Compound, Space group, Case, observed, Method, Remark, Result
As1 Na1 S4 Sr1, #40, -, -, diffusion Monte Carlo on cohesion (with LDA's fixed nodes), -, DMC cohesive energy 3.66 eV per atom
Fe1 O4 Sr2, #139, -, -, the RPA on formation and cohesion (on r2SCAN's orbitals), -, atomisation energy per atom within the random phase approximation (RPA) 4.96 eV per atom; E_f (RPA) -2.514 eV per atom
Al1 Cu1 S1 Te1, #9, -, -, HSE06, -, calculated energy band gap 2.5 eV
Al2 Cu1 Mn1(213) surface, #139, -, -, r2SCAN, -, WF 4.4 eV
O5 Si1 V2, #141, -, -, HSE06, -, net magnetic moment μ 0.0 Bohr magnetons per atom
Zr2MoIn, Fm-3m, (110) surface, -, r2SCAN, -, WF 4.2 eV
Mg2Cd3TeS4, P21, (10-2) surface, -, r2SCAN, -, γ_surf 0.4 J m-2
B2 AuZn, Pm-3m, (110) surface, -, r2SCAN, -, γ_surf 0.9 J m-2
Fe8Co2Cu, C2/m, (101) surface, -, r2SCAN, -, γ_surf 2.5 J m-2
Ba3 Ni1 O4, #58, -, -, HSE06, -, maximum magnetic moment on an individual atom 1.60 μ_B; magnetisation μ0M 0.15 T
Cs2PdBi2, Cmcm, start: r²SCAN, -, GW (G₀W₀@r2SCAN), -, calculated energy band gap 1.3 eV
Pu2O2S, P-3m1, -, -, r2SCAN, -, K0 104 GPa
BaCeAu4Ge4, P4/mmm, -, -, r2SCAN, the magnetic order is undecided, maximum magnetic moment on an individual atom 1.05 μ_B; magnetisation μ0M 0.00 T; absolute spin polarisation at the Fermi level 0.00 %; energy gain of the FM state over the most stable alternative spin configuration -3 meV per magnetic atom
NiAs-type CrSe(213̄0) surface, #194, -, -, r2SCAN, -, γ_surf 0.6 J m-2
hP12-WB₂(202̄3) surface, -, -, -, r2SCAN, -, γ_surf 2.5 J m-2
Cu11 Mn13 O32, #12, -, -, r2SCAN+U, -, elastic shear modulus 55 GPa; modulus of elasticity 148 GPa
AsF5, P63/mmc, -, -, evGW0, -, calculated energy band gap 11.4 eV
Ba1 Cu1 F1 Te1, #129, -, -, AFQMC on cohesion (against r2SCAN+rVV10), -, cohesive energy correction ΔE_coh from AFQMC -0.29 eV per atom
Ba2Ti6O13, C2/m, (201) surface, -, r2SCAN, -, γ_surf 1.0 J m-2
Ba2 Mg1 P2(021) surface, #36, -, -, r2SCAN+rVV10, may be polar, γ_surf 0.8 J m-2
A15 Mo₃Ir(221) surface, -, -, -, r2SCAN, -, γ_surf 3.1 J m-2
γ-Ti₃O₅, -, -, "volume 10.68 Å³/atom (300 K, diffraction)", r2SCAN, -, atomic volume 11 Å³/atom
Mn1 Sb2 Ti4, #140, -, -, r2SCAN, -, heat of formation -0.5 eV per atom
diamond cubic Si, -, -, "band gap 1.12 eV (cubic, 298 K)", HSE06, -, calculated energy band gap 1.1 eV